Task: estimate the HSE06 hybrid DFT result for MoLiAsS [P63mc].
Answer: calculated E_gap 1.36 eV

Q: What does HSE06+D3 give for Cu5TeS4 [P-3m1]?
A: The calculated E_gap is 0.00 eV.

Q: What does r2SCAN+U+rVV10 give for Mo2O2BrCl5 [P21]?
A: The calculated E_gap is 1.34 eV.

Q: What does r2SCAN meta-GGA give for YCuTe2 [P3m1]?
A: The calculated E_gap is 0.83 eV.
In experiments on YCuTe2 (low-temperature trigonal, P-3m1), the band gap is 0.6 eV (ceramic).

Task: estimate the r2SCAN meta-GGA result for TiAlScO5 [Pnma].
Answer: calculated E_gap 3.59 eV

Task: estimate the HSE06 hybrid DFT result for In2MoO6 [P42/mnm].
Answer: calculated E_gap 2.32 eV

Task: estimate the HSE06 hybrid DFT result for zircon VScO4.
Answer: calculated E_gap 4.16 eV
Experiment gives it an optical gap of 3.49 eV (77 K, lowest band of the luminescence excitation spectrum).

Q: What does r2SCAN+rVV10 give for IrScBiO6 [P42nm]?
A: The calculated E_gap is 0.00 eV.

Task: estimate the r2SCAN+rVV10 result for HgAg2GeTe4 [P-42c].
Answer: calculated E_gap 0.00 eV

Q: What does HSE06 hybrid DFT give for Li3BaCuTe3 [Pmm2]?
A: The calculated E_gap is 1.60 eV.

Task: estimate the r2SCAN+U result for NbCr2O6 [P-421m].
Answer: calculated E_gap 0.00 eV

Q: What does r2SCAN meta-GGA give for CrTlTe2 [P-3m1]?
A: The calculated E_gap is 0.00 eV.

Q: What does r2SCAN+U+rVV10 give for Sn2CoO6 [P42/mnm]?
A: The calculated E_gap is 0.94 eV.

Q: What does r2SCAN meta-GGA give for NiTi5P2S4 [Pmma]?
A: The calculated E_gap is 0.00 eV.

Q: What does HSE06 hybrid DFT give for Mn2KH5 [Cmmm]?
A: The calculated E_gap is 0.34 eV.

Task: estimate the HSE06+D3 result for BN [P63/mmc].
Answer: calculated E_gap 4.86 eV
In experiments on it, the band gap is 6.4 eV (hexagonal, approximate).

Task: estimate the r2SCAN meta-GGA result for Fe2BaGeSe6 [P1].
Answer: calculated E_gap 0.86 eV

Q: What does r2SCAN+rVV10 give for WAsO4 [Pmc21]?
A: The calculated E_gap is 0.16 eV.

Q: What does r2SCAN+U+rVV10 give for CoInO5Te [P21/c]?
A: The calculated E_gap is 1.63 eV.

Q: What does GW (G₀W₀@HSE06) give for Zr2PNO5F6 [I41md] (start: HSE06)?
A: The calculated E_gap is 6.39 eV.

Task: estimate the r2SCAN meta-GGA result for Cu2VO5 [Cmcm].
Answer: calculated E_gap 0.00 eV

Task: estimate the HSE06 hybrid DFT result for Bi3OS2I3 [P31m].
Answer: calculated E_gap 2.26 eV

Task: estimate the r2SCANh result for Tm2S3 [Pnma] (remark: 4f levels left out).
Answer: calculated E_gap 1.47 eV
In experiments on Tm2S3 (cubic), the band gap is 2.43 eV.

Task: estimate the r2SCAN meta-GGA result for Sc4ZrN2 [R-3m].
Answer: calculated E_gap 0.00 eV

Task: estimate the vdW-DF-cx result for GeReSeS2 [P21/c].
Answer: calculated E_gap 0.48 eV

Q: What does r2SCAN+rVV10 give for Sc2CuO4 [P21/c]?
A: The calculated E_gap is 1.45 eV.

Task: estimate the r2SCAN meta-GGA result for Fe6Co7Ni10Si7O40 [Pm].
Answer: calculated E_gap 0.00 eV

Q: What does G0W0 with spin-orbit coupling give for SnZn2Te4 [Pmn21]?
A: The calculated E_gap is 1.08 eV.

Q: What does DD-RSH-CAM give for Ca2SiO4 [Pbam]?
A: The calculated E_gap is 6.79 eV.

Task: estimate the HSE06 hybrid DFT result for Be2SeS [I-42d].
Answer: calculated E_gap 3.69 eV

Q: What does r2SCAN meta-GGA give for In2Zn3O4 [R3m]?
A: The calculated E_gap is 0.00 eV.

Task: estimate the r2SCAN+rVV10 result for Sc3BiO6 [R3] (no spin).
Answer: calculated E_gap 3.36 eV